First-principles data

(100)-oriented zircon-type EuCrO4 surface, slab thickness = 7.3 Å; r2SCAN; highest spin moment of any atom 6.489 Bohr magnetons
Na2Fe2OSe2 [I4/mmm]; HSE12s; highest spin moment of any atom 3.518 Bohr magnetons; vs measured: ordered moment = 3 μB (powder, for Fe, 57Fe Mössbauer hyperfine field extrapolated to 0 K)
thoreaulite (Ta2SnO6), point defect Cr_Ta, 1 of 8 replaced; r2SCAN (remark: doubtful: differences from other cells or methods may come from unequal k-meshes, smearings or other settings); highest spin moment of any atom 1.610 Bohr magnetons
rhombohedral NiMoF6 [R-3]; r2SCAN+rVV10; highest spin moment of any atom 1.727 Bohr magnetons